Compound  Space group  System  observed  Method  Remark  Result
Ti3S3Se2Te  P3m1  -  -  r²SCAN+D3(BJ)  -  density of states within about 0.2 eV of the Fermi level 0.465 states/eV per atom
PuRh3  Pm-3m  +2.4% biaxial strain parallel to (111)  -  r²SCAN  -  density of states within about 0.2 eV of the Fermi level 2.574 states/eV per atom; mean Fermi velocity 1.542 10⁵ m/s; energy relative to the unstrained cell 16.10 meV/atom; mean in-plane stress, positive in tension 6.470 GPa
PtNiCu2Al6  P3m1  (0001) plane strained biaxially by +1%, remaining dimensions unchanged  -  PBEsol  -  density of states within about 0.2 eV of the Fermi level 0.196 states/eV per atom; energy relative to the unstrained cell 2.679 meV/atom; mean in-plane stress, positive in tension 2.947 GPa
CaPdSi3  Cmmm  at the lattice parameters of CaNiSi3  -  PBEsol  -  density of states within about 0.2 eV of the Fermi level 0.329 states/eV per atom
NiPd3InBi  P3m1  -  -  LDA  -  density of states within about 0.2 eV of the Fermi level 0.582 states/eV per atom
VMn3Se6  R-3  +1.6% biaxial strain parallel to (0001)  -  r²SCAN  -  density of states within about 0.2 eV of the Fermi level 0.476 states/eV per atom; spin polarisation near the Fermi level 99.87 %; largest spin moment on one atom 4.180 μB; energy relative to the unstrained cell 3.188 meV/atom; mean in-plane stress, positive in tension 1.568 GPa
MoReGaC  P-3m1  -  -  LDA  -  density of states within about 0.2 eV of the Fermi level 0.876 states/eV per atom
CaLi  Pm-3m  -  -  r²SCAN  -  density of states within about 0.2 eV of the Fermi level 0.871 states/eV per atom; mean Fermi velocity 5.886 10⁵ m/s; shear modulus (Hill average) 9.16 GPa; Young's modulus (Hill average) 23.18 GPa; elastic constant C11 25.49 GPa; elastic constant C12 11.97 GPa
CrCo5  P4/mmm  -  -  LDA  -  density of states within about 0.2 eV of the Fermi level 1.450 states/eV per atom; spin polarisation near the Fermi level -24.04 %; largest spin moment on one atom 1.503 μB
TaV2MoO6  R3  -1.6% biaxial strain in the (0001) plane  -  PBEsol  -  density of states within about 0.2 eV of the Fermi level 0.351 states/eV per atom; spin polarisation near the Fermi level 39.10 %; largest spin moment on one atom 1.299 μB; energy relative to the unstrained cell 4.886 meV/atom; mean in-plane stress, positive in tension -4.910 GPa
Au2AgSn4  R-3m  -  -  WC  -  density of states within about 0.2 eV of the Fermi level 0.414 states/eV per atom
Y2ZnSi  P4/mmm  at the lattice parameters of La2ZnSi  -  PBEsol+SOC  doubtful  density of states within about 0.2 eV of the Fermi level 0.571 states/eV per atom
Ba2In7Sn  P-4m2  -1.5% uniaxial strain along [110]  -  BLYP  doubtful  density of states within about 0.2 eV of the Fermi level 0.288 states/eV per atom
CaMn2Sb2  P-3m1  -  ordered moment = 3.46 μB (for Mn, neutron diffraction)  PBEsol  not the ground state; doubtful  density of states within about 0.2 eV of the Fermi level 1.121 states/eV per atom; spin polarisation near the Fermi level -41.27 %; largest spin moment on one atom 2.990 μB; magnetocrystalline anisotropy (positive for an easy axis) -0.176 meV/atom; magnetocrystalline anisotropy per volume (positive for an easy axis) -1.227 MJ/m³
In2B2N3As  P3m1  -  -  vdW-DF-cx  doubtful  density of states within about 0.2 eV of the Fermi level 0.432 states/eV per atom
Mg5PdIn2  I4/mmm  +1% biaxial strain parallel to (001)  -  PBEsol  doubtful  density of states within about 0.2 eV of the Fermi level 0.334 states/eV per atom
rhombohedral lanthanum orthoferrite  -  ε_[11-20] = -1%, uniaxial  unstrained LaFeO3 (orthorhombic perovskite, Pnma): ordered moment = 3.9 μB (for Fe)  PBEsol  -  density of states within about 0.2 eV of the Fermi level 0.534 states/eV per atom; spin polarisation near the Fermi level -62.07 %; largest spin moment on one atom 2.395 μB
Ti3MoIr4  R-3m  -  -  PBEsol  -  density of states within about 0.2 eV of the Fermi level 0.743 states/eV per atom
Zr2RuPt3Si4  P-4m2  at a pressure of 15 GPa  -  r²SCAN+rVV10  -  density of states within about 0.2 eV of the Fermi level 0.319 states/eV per atom
W2CoPtNi2  P4mm  -  -  PBEsol  -  density of states within about 0.2 eV of the Fermi level 1.067 states/eV per atom; spin polarisation near the Fermi level -23.53 %; largest spin moment on one atom 0.968 μB; orbital moment of the most magnetic element 0.040 μB; shear modulus (Hill average) 106.3 GPa; Young's modulus (Hill average) 282.5 GPa
Pd3In2Sn3  R-3m  at a pressure of 5 GPa  -  MS-PBEl  -  density of states within about 0.2 eV of the Fermi level 0.347 states/eV per atom
Cr2PtB2  Immm  -  -  vdW-DF-cx  not the ground state; doubtful  density of states within about 0.2 eV of the Fermi level 0.738 states/eV per atom
Fe3Co4Sn2  P-3m1  -  -  PBEsol  -  density of states within about 0.2 eV of the Fermi level 0.830 states/eV per atom; spin polarisation near the Fermi level -52.05 %; largest spin moment on one atom 2.892 μB
2Ha-tantalum(IV) selenide  -  -  -  OFR2  -  density of states within about 0.2 eV of the Fermi level 0.820 states/eV per atom